Simulation summary

* SiGe4 (R-3m), under 3 GPa: r²SCAN V/N 21 A^3/atom
* Ga4TiO8 (C2/m), under 4 GPa: GFN1-xTB (tight binding) V/N 11 A^3/atom
* Y2Fe2In (Cmmm), +0.8% biaxial strain in the (010) plane: SevenNet-l3i5 (machine-learned potential) V/N 21 A^3/atom
* antimony selenobromide (P3m1): rev-vdW-DF2 V/N 30 A^3/atom
* Mo3WO12 (Cm): r2SCAN+rVV10 V/N 12 A^3/atom
* C4H7BrINS2 (Cc), -4.5% uniaxial strain along [100]: HSE06+D3 V/N 14 A^3/atom [measured: unstrained C4H7BrINS2 (Cc): volume = 14.56 Å³/atom (293 K, diffraction)]
* Ti2ZnN (R-3m): PET-MAD-S 1.6 (machine-learned potential) V/N 13 A^3/atom
* BaAg2GeS3Se (P2_1): GGA-PBEsol V/N 24 A^3/atom
* SnPbCd2Br4I4 (P-1): rVV10 V/N 36 A^3/atom
* Ti4RuCu3 (Pmm2): PET-OMat-S (machine-learned potential) V/N 15 A^3/atom
* NaSnSb (P6_3mc): DFT-LDA V/N 30 A^3/atom
* Zn2MnO3 (P-3m1): r²SCAN V/N 10 A^3/atom